Computed values

Ti2V2Si3Pd (Pm) / PET-OMat-S (machine-learned potential) / average volume per atom: 14.7 Å^3/atom
lanthanum titanium trioxide (I4/mcm) / PBE / average volume per atom: 12.4 Å^3/atom [measured: LaTiO3 (Pm-3m): volume 12.05 Å³/atom (diffraction)]